DFT results

Formula & Symmetry & System & Theory & Volume [Å³/atom] & measured \\
\hline
SrAgO2 & C2/m & - & BEEF-vdW & 16.3 & - \\
Sc$_{2}$IrZn & Fm$\bar{3}$m & - & DFT (PBEsol) & 16.9 & - \\
ordered Ga$_{2.5}$Al$_{0.5}$N$_{2}$P & P3m1 & - & HISS & 13.6 & - \\
2H-WS2 & P63/mmc & -3% uniaxial strain along [1-100] & DFT-LDA & 16.8 & unstrained WS2 (P63/mmc): volume 17.68 Å³/atom (diffraction) \\